DFT results

gamma-tellurium dioxide (-1% uniaxial deformation along [001]) was studied in SG4, where its onset of strong absorption (10 per μm) equals 3.290 eV, its reflectance at 589 nm equals 19.88 %, its refractive index at 589 nm equals 2.609, its extinction coefficient at 589 nm equals 0.000, its refractive index at 193 nm equals 2.010 and its extinction coefficient at 193 nm equals 1.688. Measurements on unstrained TeO2 (P41212) find a refractive index of 2.26 (at 633 nm).
Pd4Ge in P-1 was studied in PET-OMat-S (machine-learned potential), where its shear modulus (Hill average) equals 36.00 GPa, its Young's modulus (Hill average) equals 99.88 GPa, its Poisson's ratio (Hill average) equals 0.387, its longitudinal speed of sound in a polycrystal equals 4.256 km/s, its transverse speed of sound in a polycrystal equals 1.825 km/s and its elastic Debye temperature equals 247.3 K.
C7H4BrNO in P2_1 was studied in HSE06+D3, where its calculated smallest direct gap equals 3.647 eV.
CuAlF5 in Immm was studied in PBEsol, where its formation energy equals -2.57 eV per atom.
Within r²SCAN, TaNb2VN4 in Pmm2 (at 6 GPa) is found to have a longest distance from Ta to its first shell of neighbours of 2.170 Å and a change in volume of -1.707 %.
Sr2NiI in P2_1/m was studied in PBEsol, where its density of states within about 0.2 eV of the Fermi level equals 0.592 states/eV per atom.
Within r²SCAN, Cr3Au5 in Cmmm (at 6 GPa) (remark: not the ground state) is found to have a net magnetic moment of 1.58 μB per atom.
Within HISS, Na2Ge4O9 in Pca2_1 is found to have a volume of 12.2 Å³ per atom. Experimentally, Na2Ge4O9 (P-3c1) has a volume of 11.96 Å³/atom (295 K, diffraction).
WMoSSe2Te in P3m1 (-2% biaxial strain in the (0001) plane) was studied in PET-MAD-S 1.6+D3(BJ) (machine-learned potential), where its energy relative to the unstrained cell equals 11.02 meV/atom and its mean in-plane stress, positive in tension equals -4.331 GPa.
Pb2ScBiO6 in R-3 was studied in TASK, where its calculated smallest direct gap equals 2.368 eV.
Within PBE0, CaSiF6 in R-3 (+2% uniaxial strain along [0001]) is found to have a calculated smallest direct gap of 10.51 eV and a median energy of the optical transitions of 20.24 eV.
CaAl2Po4 in I422 was studied in PET-MAD-S 1.6 (machine-learned potential), where its volume equals 34.5 Å³ per atom.